Calculated properties

According to HSE06 hybrid DFT, rhombohedral phosphorus trihydride (R3m, rhombohedral) has a calculated direct band gap of 5.24 eV.
According to r2SCAN+U+rVV10, trigonal ordered W₀.₅Mo₀.₅Cl₃ (P3̄1c, trigonal) has a net magnetic moment μ of 0.00 μB/atom.
At the an independent-particle absorption spectrum (r2SCAN, shifted to HSE06's gap) level, double perovskite La₂O₆PtZn (gap: HSE06, wavelength: 589, thickness: 500) shows a calculated blueshift of the optical absorption onset from the electronic band gap of 0.46 eV, a polarization anisotropy of the absorption onset of 0.05 eV, an abs. coeff. (589 nm) of 0.00 per μm, a theoretical maximum solar cell efficiency for a film 500 nm thick of 0.5 %, an index of refraction at 589 nm of 2.37 and a double refraction for 589 nm light of 0.028.
According to r2SCAN+rVV10, trigonal TaTe₄Ti (P3̄1m, trigonal) has a mean atomic volume of 27.4 Å3/atom.
According to r2SCAN meta-GGA, rhombohedral BO₄V (R3̄, rhombohedral) has an E_f of -2.47 eV/atom.
According to DFT (PBE), SmCd2 (Fd-3m) has an E_f of -0.30 eV/atom.
According to r2SCAN meta-GGA, Tl4Cu2Fe4O9 (C2) has a signed distance to the hull of all other phases (positive above) of 25 meV/atom.
At the r2SCAN meta-GGA level, Tl3AlF6 (I4/mmm) shows an E_f of -2.67 eV/atom.
According to r2SCAN meta-GGA, tetragonal Ba₃CdN₄Ti (P4/nmm, tetragonal) (no spin) has an E_f of -0.91 eV/atom.
According to DFT (PBE), half-Heusler BiMgNi has a net magnetic moment μ of 0.00 μB/atom.
According to HSE06 hybrid DFT, monoclinic Lu₆O₁₈Sc₅Tl (Pc, monoclinic) has a calculated direct band gap of 3.79 eV, a calculated E_g^SOC of 3.79 eV, a ρ of 7.99 g/cm³ and a signed distance to the hull of all other phases (positive above) of 61 meV/atom.
According to r2SCAN meta-GGA, hexagonal CrIr₃ (P6₃/mmc, hexagonal) has a net magnetic moment μ of 0.24 μB/atom.
At the r2SCAN+D4 level, triclinic Br₂I₃Si₂ (P1̄, triclinic) shows an E_f of -0.37 eV/atom.
At the r2SCAN+rVV10 level, trigonal B₂EuF₂O₃ (P321, trigonal) shows a ρ of 5.66 g/cm³ and a cohesive energy per atom of 6.33 eV/atom.
According to r2SCAN meta-GGA, AlB2-type NbB2 (P6/mmm) has an E_f of -0.76 eV/atom. When it is measured, the formation enthalpy is -60 kcal/mol (298 K).
At the r2SCAN meta-GGA level, β-FeB (Pnma) shows a site magnetic moment (max.) of 2.19 μB, a magnetisation μ_0M of 0.00 T, an absolute value of the spin polarization at E_F of 0.0 % and an energy advantage of parallel spin alignment over the best alternative arrangement of -11 meV per magnetic atom. Experimentally, FeB (Pnma) has an ordered moment of 1.1 μB (for Fe, 4 K, magnetisation) and a saturation moment per atom of 0.56 μB (extrapolated to 0 K).
According to r2SCAN meta-GGA, rhombohedral KO₂Sc (R3̄m, rhombohedral) has a ρ of 3.53 g/cm³ and a cohesive energy per atom of 5.66 eV/atom. When it is measured, the density is 3.46 g/cm³ (α-NaFeO2 type, powder).
According to r2SCAN+U, rhombohedral Ca₄MnO₅ (R3̄m, rhombohedral) has a ρ of 3.72 g/cm³ and a signed distance to the hull of all other phases (positive above) of 15 meV/atom.
According to DD-RSH-CAM with spin-orbit coupling, rhombohedral Br₈CdSr₃ (R3̄m, rhombohedral) has a calculated difference between the lowest direct and fundamental band gaps (E_dir − E_g) in DD-RSH-CAM of 0.00 eV.
According to DD-r2SCANH with spin-orbit coupling, orthorhombic indium(I) chloride (Pnma, orthorhombic) has a DD-r2SCANH minimum direct gap minus fundamental gap of 0.59 eV.
According to r2SCAN meta-GGA, Ir2NiSi (I4/mcm) has a net magnetic moment μ of 0.13 μB/atom.
According to r2SCAN meta-GGA, tetragonal BaMnN₂ (I4̄2d, tetragonal) (remark: the magnetic order is undecided) has a site magnetic moment (max.) of 2.49 μB, a magnetisation μ_0M of 0.56 T, an absolute value of the spin polarization at E_F of 100 % and an energy advantage of parallel spin alignment over the best alternative arrangement of 1 meV per magnetic atom.
According to r2SCAN meta-GGA, monoclinic CaF₆LiNi (C2/c, monoclinic) (remark: the magnetic order is undecided) has a site magnetic moment (max.) of 0.85 μB, a magnetisation μ_0M of 0.00 T and an energy advantage of parallel spin alignment over the best alternative arrangement of 0.0 meV per magnetic atom.
At the DFT (PBEsol) level, monoclinic ytterbium(III) oxide shows a Hubbard-I promotion energy of an f electron into empty conduction states of 7.2 eV.
At the r2SCAN meta-GGA level, trigonal FeKMo₂O₈ (P3̄m1, trigonal) shows a G-modulus of 23.8 GPa and a Young's modulus E of 60 GPa.
According to r2SCAN+rVV10, monoclinic AuLuSe₂ (P2/c, monoclinic) has an E_f of -1.23 eV/atom.
According to r2SCAN meta-GGA, LuYB4 (P6/mmm) has an E_f of -0.70 eV/atom.
At the HSE06 hybrid DFT level, RaCaGe (Pnma) shows a calculated direct band gap of 0.69 eV.
At the r2SCAN meta-GGA level, orthorhombic CNOTl (Ima2, orthorhombic) shows a mean atomic volume of 17.7 Å3/atom.
According to G₀W₀@r2SCAN, cubic AlCs₂H₆Tl (Fm3̄m, cubic) has a calculated difference between the direct and fundamental G0W0 band gaps without excitonic effects of 0.89 eV.
At the HSE06 hybrid DFT level, elpasolite Cs₂EuF₆K shows a calculated direct band gap of 5.32 eV.
According to r2SCAN+rVV10, rhombohedral Br₂InTl (R3̄m, rhombohedral) has a ρ of 5.59 g/cm³, a signed distance to the hull of all other phases (positive above) of 55 meV/atom and a cohesive energy per atom of 2.78 eV/atom.